{"compound": "tetragonal Hf1 Li4 S4", "space_group": "I-42m, No. 121", "method": "HSE06 hybrid DFT", "theoretical E_gap [eV]": 4.2}
{"compound": "hexagonal Pb3 Sn1 Zr5", "space_group": "P63/mcm, No. 193", "method": "r2SCAN meta-GGA", "formation energy [eV atom⁻¹]": -0.5}
{"compound": "tetragonal Ba1 Cu1 F1 Se1", "space_group": "P4/nmm, No. 129", "method": "HSE06 hybrid DFT", "theoretical Eg (direct) [eV]": 2.53, "theoretical band gap including spin-orbit coupling [eV]": 2.45, "measured": "band gap 3.0 eV (P4/nmm, 298 K, bulk, undoped), band gap 3.0 eV (optical measurement)"}
{"compound": "tetragonal Ge1 Sb16 Si7 Zn8", "space_group": "I-4, No. 82", "system": "(102) slab", "method": "r2SCAN meta-GGA", "remark": "may be polar", "E_surf [J m⁻²]": 0.7}
{"compound": "CuPt-ordered GaAlAs2", "space_group": "R3m", "system": "neutral Ga vacancy, Ga-rich", "method": "r2SCAN meta-GGA", "formation energy [eV]": 4.1}
{"compound": "orthorhombic molybdenum digermanide (MoGe2)", "space_group": "Pnma, No. 62", "method": "r2SCAN meta-GGA", "orientationally averaged coefficient of linear thermal expansion αL at 300 K from fully quasiharmonic r²SCAN calculations [×10⁻⁶ K⁻¹]": 8.1, "proportion of the positive part of the thermal expansion coefficient α at 300 K cancelled by phonons with Grüneisen parameter γ < 0, from the r2SCAN functional [%]": 0.00}
{"compound": "orthorhombic Li2 S3 Si1", "space_group": "Cmc21, No. 36", "method": "HSE06 hybrid DFT", "cell volume per atom [Å3/atom]": 20}
{"compound": "trigonal Ba6 O18 Pt1 Ti5", "space_group": "P3m1, No. 156", "method": "HSE06 hybrid DFT", "theoretical Eg (direct) [eV]": 3.70, "theoretical band gap including spin-orbit coupling [eV]": 3.37}